Task: estimate the HSE06 result for SrSn2Te3 (space group C2/m) (remark: doubtful: it includes the strain energy of another functional's geometry).
Answer: formation energy -0.8 eV atom⁻¹

Task: estimate the r²SCAN result for MgGa (space group Cmcm, no. 63).
Answer: formation energy -0.2 eV atom⁻¹
As measured, MgGa (I41/a) has a formation enthalpy of -21.07 kJ/mol (derived from measured fusion and liquid mixing enthalpies, fusion and mixing calorimetry).

Task: estimate the PBEsol result for Cd5SeS2Te2 (space group Cm).
Answer: formation energy -0.5 eV atom⁻¹

Task: estimate the optB86b-vdW result for SnSeTe (space group C2/m, no. 12) (remark: doubtful: it includes the strain energy of another functional's geometry).
Answer: formation energy -0.2 eV atom⁻¹

Q: What does r²SCAN give for YZn2Al2 (space group I4/mmm, no. 139)?
A: The formation energy is -0.5 eV atom⁻¹.

Task: estimate the MACE-MPA-0 (machine-learned potential) result for CsAgSnCl6 (space group P312).
Answer: formation energy -1.2 eV atom⁻¹

Q: What does r²SCAN give for BaAg2Bi2 (space group P2_1/m, no. 11) (remark: doubtful: it includes the strain energy of another functional's geometry)?
A: The formation energy is -0.5 eV atom⁻¹.

Task: estimate the SCAN result for AgHg2InSe3S (space group Cm, no. 8) (remark: doubtful: it includes the strain energy of another functional's geometry).
Answer: formation energy -0.3 eV atom⁻¹

Task: estimate the PET-OMAD-S (machine-learned potential) result for PdAu3 (space group P6_3/mmc, no. 194).
Answer: formation energy -0.1 eV atom⁻¹
Measurements on PdAu3 (alloy, Fm-3m) find a formation enthalpy of -32 kJ/mol (298 K, direct reaction calorimetry).

Task: estimate the PBEsol result for TiMnSb (space group Pnma, no. 62).
Answer: formation energy -0.3 eV atom⁻¹

Task: estimate the LDA result for Cd2Ge2AsP3 (space group C2).
Answer: formation energy -0.1 eV atom⁻¹

Q: What does AM05 give for Cs2Fe4Sb3P (space group Amm2, no. 38) (remark: doubtful: it includes the strain energy of another functional's geometry)?
A: The formation energy is -0.1 eV atom⁻¹.

Q: What does rVV10 give for a 2D form of Al2Se3 (space group P3m1, no. 156) (1-layer slab)?
A: The formation energy is -0.8 eV atom⁻¹.

Q: What does PBEsol give for Ag2Au7Cu (space group Pm, no. 6)?
A: The formation energy is 0.0 eV atom⁻¹.

Task: estimate the r2SCAN+SOC result for TiPd4 (space group I4/m, no. 87).
Answer: formation energy -0.5 eV atom⁻¹

Q: What does r²SCAN give for Mo2HfTaC2N2 (space group C2/m, no. 12)?
A: The formation energy is -0.7 eV atom⁻¹.

Task: estimate the r²SCAN result for Y2Co3Ge (space group P6_3/mmc, no. 194).
Answer: formation energy -0.2 eV atom⁻¹

Task: estimate the r²SCAN result for TiAg2F8 (space group P-3m1, no. 164).
Answer: formation energy -2.3 eV atom⁻¹

Task: estimate the PBEsol result for Ni2Fe2CoPd2 (space group Pm).
Answer: formation energy 0.1 eV atom⁻¹

Task: estimate the r²SCAN result for Y2PdAs2 (space group P63mc).
Answer: formation energy -1.5 eV atom⁻¹

Q: What does r²SCAN give for Mn3Rh (space group Pm-3m, no. 221) (remark: doubtful: it includes the strain energy of another functional's geometry)?
A: The formation energy is 0.4 eV atom⁻¹.

Task: estimate the LDA result for TiO2 (space group P6_3/mmc, no. 194) (remark: doubtful: it includes the strain energy of another functional's geometry).
Answer: formation energy -3.2 eV atom⁻¹
In the lab, TiO2 (phase not stated) shows a formation enthalpy of -909 kJ/mol (298 K).

Q: What does PET-OMat-S (machine-learned potential) give for Ga4Al2PBi2Sb3 (space group P1, no. 1)?
A: The formation energy is -0.1 eV atom⁻¹.

Q: What does PET-OMAD-S (machine-learned potential) give for BiIn3S6 (space group P2_1/m, no. 11)?
A: The formation energy is -0.5 eV atom⁻¹.